Simulation summary

ilmenite-type SnMnO3 (space group R-3)
functional: DFT-PBE
computed bandgap energy: 0.29 eV

Mn-Pd-Ni compound MnPdNi6 (space group P4/mmm)
functional: revPBE
density of electronic states g(E) within roughly 0.2 eV on either side of the Fermi level: 1.281 states/eV per atom
degree of spin polarisation around EF: -56.54 %
largest single-site spin moment (m_max): 3.249 Bohr magnetons

Al2NP (space group P3m1)
functional: DFT-PBEsol
atomic volume: 15.0 Å^3/atom

magnesium cadmium zinc telluride (MgCdZn2Te4) (space group Cm), (001) in-plane biaxial strain of +0.75%
functional: DFT-PBE
longest Te bond length in the first coordination shell: 2.865 Å
(001) out-of-plane strain: -0.729 %

ordered TiSe1.5S0.5 (space group Cm)
functional: DFT (LDA)
density of electronic states g(E) within roughly 0.2 eV on either side of the Fermi level: 0.259 states/eV per atom

GeSi3O8 (space group Cmmm)
functional: PET-MAD-S 1.6 (machine-learned potential)
lowest zone-center optical phonon frequency (negative if imaginary): 217.6 cm-1

In3GaSe4 (space group P3m1), +1% uniaxial strain along [1-100]
functional: PBE0@PBE
computed bandgap energy: 1.54 eV

Hf2Ni2Sn (space group P4/mbm), +1% uniaxial strain along [001]
functional: DFT-PBE
atomic volume: 17.0 Å^3/atom

RbMgCrF7 (space group Cmcm)
functional: PBE+U
length of lattice vector a: 6.300 Å
cell length b: 10.78 Å
c-axis length: 7.874 Å

RuNi3Ge2Si2 (space group Pm), -3% biaxial strain in the (001) plane
functional: DFT-PBE
computed bandgap energy: 0.00 eV

Sr2RuO2S2 (space group Imm2)
functional: DFT-PBE
longest O bond length in the first coordination shell: 2.008 Å

tungsten titanium oxide (WTiO4) (space group Cmmm), (001) in-plane biaxial strain of +1.5%
functional: PET-OMAD-S (machine-learned potential)
atomic volume: 10.9 Å^3/atom

chromium aluminum silicide (Cr4Al13Si4) (space group F-43m)
functional: DFT-PBE
magnetic moment per atom: 0.08 μ_B/atom

cesium cobalt bromide (Cs3CoBr5) (space group I4/mcm), (001) in-plane biaxial strain of +2%
functional: SevenNet-0 (machine-learned potential)
strain energy: 1.399 meV atom⁻¹
average in-plane normal stress (+ tensile, − compressive): 0.245 GPa

anti-CdI2-type W2C, (0001) in-plane biaxial strain of -0.8%
functional: DFT-PBEsol
length of lattice vector a: 3.008 Å
c-axis length: 4.684 Å
volumetric mass density: 17.18 g/cm^3
nearest-neighbor distance averaged over all atoms: 2.110 Å
minimum distance from W to its nearest neighbors: 2.110 Å
longest W bond length in the first coordination shell: 2.110 Å
experimental value: unstrained W2C (Mo2C type, P-3m1): density = 17.2 g/cm³ (pycnometer); unstrained W2C (anti-CdI2 type, P-3m1): a = 3, c = 4.73 Å

ordered Sc0.5In0.5N (space group P4/mmm)
functional: DFT-PBEsol
remark: without LO-TO splitting
maximum zone-center phonon frequency (no LO-TO splitting): 507 cm-1

In3PSb2 (space group P3m1)
functional: PET-OMat-S (machine-learned potential)
C44: 17.22 GPa
νH: 0.288
empirical-model Hv: 3.074 GPa
polycrystalline longitudinal sound velocity: 3.633 km s⁻¹
transverse sound velocity vt of the polycrystalline aggregate: 1.983 km s⁻¹
θD from elastic constants: 205.1 K

Ge2ZrTiO6 (space group P4/mmm), P = 4 GPa
functional: DFT-PBEsol
atomic volume: 12.3 Å^3/atom

Ti2V2Si3Sn (space group Pm)
functional: DFT-r2SCAN
density of electronic states g(E) within roughly 0.2 eV on either side of the Fermi level: 0.672 states/eV per atom

rock-salt SrTe (space group Fm-3m), +1.6% biaxial strain in the (001) plane
functional: PBEsol+SOC
remark: doubtful
conduction-band effective mass: 0.35 mₑ

Ga4PAs3 (space group P3m1)
functional: GW (G₀W₀@PBE)
computed bandgap energy: 1.17 eV
experimental value: Ga4PAs3 (alloy, F-43m): band gap = 1.72 eV (film, photoluminescence)

ZnSnSSe, atomically thin sheet, +2% in-plane uniaxial strain perpendicular to the shortest lattice vector, other dimensions fixed
functional: DFT-HSE06
computed bandgap energy: 0.84 eV

aluminum tantalum oxide (AlTaO4) (space group Cmmm), (100) in-plane biaxial strain of +2%
functional: DFT-PBEsol
strain energy: 14.79 meV atom⁻¹
average in-plane normal stress (+ tensile, − compressive): 10.89 GPa

MoSSe (space group P-3m1)
functional: GW (G₀W₀@PBE)
remark: doubtful
computed bandgap energy: 1.03 eV
experimental value: MoSSe (P3m1): optical gap = 1.68 eV (film, 1 layer, photoluminescence)

2H-WSe2 (space group P63/mmc), uniaxial strain ∥ [0001]: -4.5%
functional: MS2
computed minimum vertical band gap: 1.478 eV
experimental value: unstrained WSe2 (2H, P63/mmc): smallest direct gap = 1.73 eV

Ni-Sn compound Ni3Sn4 (space group C2/m)
functional: PET-OMat-S (machine-learned potential)
atomic volume: 18.2 Å^3/atom
experimental value: volume = 17.86 Å³/atom (diffraction)

Cd3Hg3SeTe5 (space group Cm), +2% uniaxial strain along [100], other dimensions held
functional: DFT-PBEsol
strain energy: 2.437 meV atom⁻¹
uniaxial stress (+ tensile, − compressive): 1.264 GPa

Zr-V-W-Mo compound Zr2V3W4Mo (space group Cmm2), uniaxial strain ∥ [010]: +3%, transverse dimensions constant
functional: DFT-r2SCAN
nearest-neighbor distance averaged over all atoms: 2.626 Å
minimum distance from V to its nearest neighbors: 2.537 Å
longest V bond length in the first coordination shell: 3.162 Å

cadmium iodide (CdI2), atomically thin sheet, biaxially strained in plane by +1.5%
functional: PBEsol+D3
ionization potential (IP): 6.17 eV

hafnium zirconium tin sulfide (HfZrSn2S8) (space group Pm)
functional: PBE+D3(BJ)
harmonic mean of the directional hole effective masses: 0.594 mₑ

LiLaRu2O6 (space group P4/mmm)
functional: DFT-PBE
remark: doubtful
degree of spin polarisation around EF: 12.48 %

ordered ZrS0.5Se1.5 (space group P3m1)
functional: PBE+D3(BJ)
atomic volume: 23.7 Å^3/atom